formula & space group & system & functional & remark & result & lab value \\
\hline
In6P2As3Sb & P2/m & neutral antisite Sb on the P sublattice, 24-atom cell & HSE06 & - & electronic density of states near the Fermi level (within about 0.4 eV) 0.387 states/eV per atom & - \\
rock-salt niobium(IV) carbide & - & Mn on the Nb site, 1 in 16 & r2SCAN & doubtful & substitution energy 2.36 eV & - \\
Sr4Bi2Sb & I-42d & neutral Sr self-interstitial, 28-atom cell & PBEsol & - & electronic density of states near the Fermi level (within about 0.4 eV) 0.511 states/eV per atom & - \\
CaNbRh2 & P4/mmm & (110) surface, 4.4 Å film & PBEsol & - & electronic density of states near the Fermi level (within about 0.2 eV) 0.809 states/eV per atom & - \\
BaPdZn2 & Cmcm & Ag substituting for Pd, 1 in 8 & SevenNet-0 (machine-learned potential) & doubtful: it relaxed to a cell whose proportions differ from the given one's by over 8% & substitution energy 0.97 eV & - \\
NbRh(0 1 0) surface & P2_1/m & 11.4 Å film & r2SCAN & - & WF 4.50 eV & - \\
IrBiSe(0 0 1) surface & P2_13 & 6.3 Å film & HSE12s+SOC & - & computed direct gap E_g,dir 0.717 eV & - \\
CaCuO2 & Cmcm & - & r2SCAN & - & V/N 12.5 A^3/atom & - \\
ScBiSe3(0 1 0) surface & P2_1/m & 7.9 Å film & HSEsol & - & computed bandgap 2.08 eV & - \\
SrCu2O2 & I4_1/amd & Cd on the Cu site, 12.5% Cd & r2SCAN & doubtful: the cells may differ in a second way, such as a distortion that only some of them made, so their differences needn't come from the stated change & computed largest gap near E_F 1.052 eV & undoped SrCu2O2 (I41/amd): band gap = 3.3 eV \\
Pd4Ge & Cmmm & - & r2SCAN & - & electronic density of states near the Fermi level (within about 0.2 eV) 0.396 states/eV per atom & - \\
YCuP(1 1 0) surface & I4_1md & 6.9 Å film & PBEsol & - & WF 3.43 eV & - \\